DFT results

Q: What does WC give for Swarts reagent (SbF3) (#225)?
A: The volume per atom is 11 Å³ per atom.
Experimentally, SbF3 (Ama2) has a volume of 16.76 Å³/atom (diffraction).

Q: What does PBEsol give for Hf3Si3N8 (#174)?
A: The volume per atom is 13 Å³ per atom.